At the OFR2 level, hexagonal NbS (space group P-6m2, #187) shows a volume of 15.4 Å³/atom. In experiments on it, the volume is 15.55 Å³/atom (diffraction). According to r²SCAN+D3(BJ), C4H10NO5Re (space group Pca21) (at 1 GPa) has a volume of 8.7 Å³/atom. As measured, C4H10NO5Re (Pca21) at ambient pressure has a volume of 9.40 Å³/atom (100 K, diffraction). According to optB88-vdW, tetragonal Rb2SnClBr5 (space group I4mm, #107) has a volume of 33.0 Å³/atom. At the HSE06 level, orthorhombic Sr2Au3Ag4 (space group Fmmm, #69) (uniaxially strained by +0.75% along [001]) shows a volume of 22.3 Å³/atom. At the HSE06 level, MgTa2S4 (space group Imm2) shows a volume of 18.1 Å³/atom. According to PBEsol, rhombohedral In2Al5P3As4 (space group R3m, #160) (pressure: 2 GPa) has a volume of 22.6 Å³/atom. At the r2SCAN level, trigonal Ti3Re8Al (space group P3m1, #156) (+1.5% (0001) biaxial strain) shows a volume of 16.3 Å³/atom. At the r2SCAN level, PbCdF4 (space group P4/mmm) (at 20 GPa) shows a volume of 13.0 Å³/atom. According to PBEsol, rhombohedral Au4SrAs2 (space group R-3m, #166) has a volume of 20.3 Å³/atom. According to MACE-MPA-0 (machine-learned potential), orthorhombic SrCu2O3 (space group Cmmm, #65) (uniaxially strained by +1.5% along [001]) has a volume of 13.8 Å³/atom. At the r2SCAN level, cubic Zr3TiO8 (space group P-43m, #215) (pressure: 7.5 GPa) shows a volume of 10.6 Å³/atom. At the PBEsol level, orthorhombic Fe3Rh2PdNi6 (space group Pmm2, #25) shows a volume of 11.6 Å³/atom. According to PBEsol, WRu3NiSi5 (space group P4mm) has a volume of 12.4 Å³/atom. According to N12, orthorhombic VCu5 (space group Cmmm, #65) has a volume of 12.1 Å³/atom. According to PBEsol, RuCo2Ni2Si10 (space group R3m) (+1.2% uniaxial strain along [0001]) has a volume of 13.1 Å³/atom. At the MACE-MPA-0 (machine-learned potential) level, MnB4 (space group Pnnm) (-0.75% uniaxial strain along [001]) shows a volume of 7.2 Å³/atom. Experiment gives unstrained MnB4 (C2/m) a volume of 7.33 Å³/atom (diffraction).